{"formula": "CaGaN", "sg": "P4/nmm", "case": "-1.6% biaxial strain in the (001) plane", "xc": "DFT (PBEsol)", "density of states within about 0.2 eV of the Fermi level [states/eV per atom]": 0.145, "energy relative to the unstrained cell [meV/atom]": 4.877, "mean in-plane stress, positive in tension [GPa]": -3.117}
{"formula": "monoclinic VW2MoSi8", "sg": "P2/m, No. 10", "xc": "DFT (r2SCAN)", "lattice constant a [Å]": 4.505, "lattice constant b [Å]": 4.508, "lattice constant c [Å]": 7.811, "density [g/cm³]": 7.738, "mean distance to the nearest neighbour [Å]": 2.565, "β of the conventional cell [°]": 90.08}
{"formula": "YGaN2", "sg": "P4/mmm", "xc": "PET-MAD-S 1.6 (machine-learned potential)", "shear modulus (Hill average) [GPa]": 119.4, "Young's modulus (Hill average) [GPa]": 292.9, "elastic constant C11 [GPa]": 348.8, "elastic constant C12 [GPa]": 89.37, "elastic constant C13 [GPa]": 96.36, "elastic constant C33 [GPa]": 346.4}
{"formula": "cubic LiCrRu2", "sg": "Fm-3m, No. 225", "xc": "DFT (PBE)", "remark": "without LO-TO splitting", "top optical phonon [cm⁻¹]": 501}
{"formula": "tetragonal Mo2Co", "sg": "I4/mcm, No. 140", "case": "constrained to the Ta2Co lattice", "xc": "DFT (PBEsol)", "mean distance to the nearest neighbour [Å]": 2.551, "mean distance from the Mo site to its 15 nearest neighbours [Å]": 2.953}
{"formula": "tetragonal In3GaAl2Sb6", "sg": "P-4m2, No. 115", "case": "(001) plane strained biaxially by +2%, remaining dimensions unchanged", "xc": "DFT (PBEsol)", "remark": "without LO-TO splitting", "top optical phonon [cm⁻¹]": 297}
{"formula": "trigonal Ga2NSb", "sg": "P3m1, No. 156", "xc": "DFT (LDA)", "volume [Å³ per atom]": 19}
{"formula": "trigonal ordered Mg0.5Zn0.5S", "sg": "P3m1, No. 156", "xc": "revPBE", "lowest optical phonon at the zone centre (negative if imaginary) [cm⁻¹]": 83.96}
{"formula": "orthorhombic ordered Si3.5Ge1.5C2", "sg": "Imm2, No. 44", "case": "under biaxial strain of -3% in the (001) plane", "xc": "MACE-MPA-0 (machine-learned potential)", "remark": "doubtful: it relaxed to a cell whose proportions differ from the given one's by over 8%", "energy relative to the unstrained cell [meV/atom]": 12.18, "mean in-plane stress, positive in tension [GPa]": -4.662}
{"formula": "Sn2GePb2", "sg": "Imm2", "xc": "DFT (r2SCAN)", "density [g/cm³]": 6.812, "mean distance to the nearest neighbour [Å]": 2.799, "lattice constant a [Å]": 4.608, "lattice constant b [Å]": 4.627, "lattice constant c [Å]": 33.13, "mean distance from the Pb site to its 4 nearest neighbours [Å]": 2.876}
{"formula": "Sb2Te3", "sg": "R-3m", "case": "-1.5% biaxial strain in the (0001) plane", "xc": "PBE+D3(BJ)", "energy relative to the unstrained cell [meV/atom]": 3.270, "mean in-plane stress, positive in tension [GPa]": -1.047}
{"formula": "orthorhombic CaGe", "sg": "Cmcm, No. 63", "xc": "DFT (PBEsol)", "density [g/cm³]": 3.893, "mean distance to the nearest neighbour [Å]": 2.823, "lattice constant a [Å]": 4.493, "lattice constant b [Å]": 10.76, "lattice constant c [Å]": 3.979, "mean distance from the Ge site to its 2 nearest neighbours [Å]": 2.573, "observed": "a = 4.57, b = 10.832, c = 3.998 Å (single crystal, 200 K, single-crystal X-ray diffraction, on the paper's own axes)"}